Computed values

[r2SCAN0] rock-salt TmTe in Fm-3m, cubic, 4f electrons in the valence: calculated Eg (direct) = 1.38 eV [experimental value: band gap = 0.35 eV (optical)]
[vdW-DF3-opt2] wulfenite (PbMoO4) in I41/a, tetragonal: E_form = -2.0 eV/atom [experimental value: formation enthalpy = -1051.9 kJ/mol (wulfenite, 298.15 K)]
[HSEsol] post-perovskite CaIrO3: local spin moment on Ir = 0.46 μ_B
[optB86b-vdW] CdI2-type ZrSe2: E_form = -1.4 eV/atom
[r2SCAN-L] γ-CuBr: calculated Eg (direct) = 0.65 eV [experimental value: band gap = 3.08 eV]
[DFT (PBE)] A15 Nb3Pb: V/N = 19 Å3/atom [experimental value: volume = 18.30 Å³/atom (diffraction)]
[DFT (PBE)] ReCl3 in R-3m (remark: it relaxed far from the starting structure): V/N = 32 Å3/atom [experimental value: volume = 26.13 Å³/atom (diffraction)]
[HSEsol] hexagonal P4O10 in R3c: V/N = 17 Å3/atom [experimental value: volume = 14.59 Å³/atom (diffraction)]